DFT results

Crystal  Space group  Case  Theory  Cell volume per atom [Å^3/atom]  experimental value
trigonal HgBe5S3Se3  No. 156  -  DFT (PBEsol)  17.1  -
monoclinic Li4Ag4SeS3  No. 8  -  r2SCAN meta-GGA  18.3  -
tetragonal InScB2N4  No. 121  -  BEEF-vdW  9.9  -
V3W5  Im-3m  +0.75% biaxial strain in the (110) plane  DFT (PBEsol)  14.7  -
K3NaN4Br2  Cm  -  optB88-vdW  23.3  -
orthorhombic Cd2Hg2SSeTe2  No. 35  -  optB88-vdW  32.8  -
orthorhombic YCo2Ge2  No. 69  -  HSE06 hybrid DFT  15.4  -
tetragonal Si5C3Ge2  No. 119  biaxial ε∥ = -1.6%, (001) plane  DFT (PBEsol)  13.5  -
tetragonal Ti3Pd5  No. 123  biaxial ε∥ = -0.8%, (110) plane  PET-MAD-S 1.6 (machine-learned potential)  15.3  -
rhombohedral Mg3Al2O6  No. 160  -  PET-MAD-S 1.6 (machine-learned potential)  10.5  -
orthorhombic Ba3SnS4  No. 25  -  HSE06 hybrid DFT  31.3  -
tetragonal La2CuZnN  No. 123  -  AM05  20.1  -
Ta3Al5  Fmm2  -  DFT (PBEsol)  16.5  -
anatase (TiO2)  -  -  r2SCAN+D3(BJ)-ATM  11.3  volume = 11.35 Å³/atom (298 K, diffraction)
triclinic GePbSi3C4Sn  No. 1  -  HSE06 hybrid DFT  14.4  -
tetragonal BaMgAsBr  No. 129  biaxial ε∥ = -2%, (110) plane  r2SCAN meta-GGA  28.7  -
trigonal CaMg5As4  No. 164  biaxial ε∥ = -4.5%, (10-10) plane  r2SCAN meta-GGA  21.0  -
trigonal La3YSe6  No. 156  -  MACE-MPA-0 (machine-learned potential)  29.7  -
hexagonal Ti3MgN2  No. 194  -  DFT-LDA  12.4  -
cubic SrCaPtAu  No. 216  -  PET-MAD-S 1.6 (machine-learned potential)  24.1  -
Ba2AlNbO6  Fm-3m  at 6 GPa  DFT-LDA  11.9  -
triclinic ZnGa2SSe3  No. 1  -  PET-OMat-S (machine-learned potential)  24.3  -
trigonal Ti3TaAl2C2  No. 156  -  OFR2  13.8  -
monoclinic Sc3In3Ga2N8  No. 10  -  r2SCAN+D3(BJ)+SOC  11.3  -